Calculated properties

Compound & Symmetry & System & experiment & Method & Volume [Å³/atom] \\
\hline
cubic C4 Si1 Ta3 & No. 215 & +2% uniaxial strain along [001] & - & DFT (PBEsol) & 13.1 \\
L12 ScIr3 & Pm-3m & - & - & optB86b-vdW & 15.1 \\
TaVSe5 & I4mm & at 4 GPa & - & rev-vdW-DF2 & 32.8 \\
monoclinic PtCu$_{3}$ intermetallic & No. 12 & -2.25% biaxial strain in the (100) plane & - & DFT (r2SCAN) & 12.3 \\
rhombohedral Cl1 Nb1 P1 & No. 160 & - & - & DFT (LDA) & 19.9 \\
24R-SiC & - & +3% biaxial strain in the (0001) plane & unstrained SiC (24-layer polytype, R3m): volume = 10.37 Å³/atom (diffraction) & Tersoff (force field) & 10.9 \\
tetragonal sodium bismuth zirconium oxide (NaBiZr$_{2}$O$_{6}$) & No. 123 & - & - & SevenNet-0+D3(BJ) (machine-learned potential) & 14.1 \\
Cd2AgAl & F-43m & - & - & rev-vdW-DF2 & 20.0 \\